Computed values

Compound & Symmetry & measured & Functional & Result \\
\hline
cubic perovskite BaRuO$_3$ & - & BaRuO3 (R-3m): volume 13.78 Å³/atom (diffraction) & r²SCAN & average volume per atom 13.0 A^3/atom \\
PbSiGe$_2$ & R3m, rhombohedral & - & GGA-PBE & frequency of the lowest Γ-point optical mode (negative values denote imaginary frequencies) 45.25 cm⁻¹ \\